| compound | symmetry | case | theory | remark | result | measured |
|---|---|---|---|---|---|---|
| GeBi2Se2Te2 | Imm2 | - | SevenNet-l3i5 (machine-learned potential) | - | volume 31.7 Å³/atom | - |
| Mn3Ni2AgP3 | Amm2 | ε_biax = -0.8% in the (001) plane | PBEsol | - | longest distance from Ag to its first shell of neighbours 2.850 Å; strain normal to the (001) plane 1.078 % | - |
| Pt2Bi | P4/nmm | (100)-plane biaxial strain: +1%, cell clamped out of plane | PBE | - | mean distance to the nearest neighbour 2.843 Å; shortest distance from Pt to its first shell of neighbours 2.801 Å; longest distance from Pt to its first shell of neighbours 2.995 Å | - |
| Li2H2SbCl | Pm | - | vdW-DF | - | mean electron effective mass 0.10 m_e | - |
| Y2Re2AlSb | Amm2 | fixed Y2Mn2AlSb cell | RPBE | - | density of states within about 0.2 eV of the Fermi level 0.601 states/eV per atom | - |
| Ag2CuSn | P3m1 | - | MACE-MPA-0 (machine-learned potential) | - | shear modulus (Hill average) 14.21 GPa; Young's modulus (Hill average) 39.87 GPa; elastic constant C11 77.54 GPa; elastic constant C12 58.38 GPa; elastic constant C13 61.34 GPa; elastic constant C33 108.6 GPa | - |
| KNbO3 | Pm-3m | -2% biaxial strain in the (001) plane | LAK | - | volume 12.6 Å³/atom | unstrained KNbO3 (P4mm): volume 12.98 Å³/atom (diffraction) |
| β-Ge3N4 | P63/m | started as P63/m | PBE | without LO-TO splitting | highest zone-center phonon frequency 868 cm-1 | Ge3N4 (Fd-3m): highest zone-centre phonon 854 cm⁻¹ (polycrystal, Raman) |
| LiMg2Pd | Fm-3m | - | r²SCAN | - | theoretical band gap 0.00 eV | - |
| CuCo | R-3m | - | vdW-DF-cx | - | net magnetic moment 0.75 μB/atom | - |
| GeSiO4 | P21 | at 3 GPa | MACE-MPA-0 (machine-learned potential) | - | volume 13.8 Å³/atom | - |
| In2Al4As4BiP | P3m1 | - | PBEsol+D3(BJ) | - | density of states within about 0.4 eV of the Fermi level 0.152 states/eV per atom | - |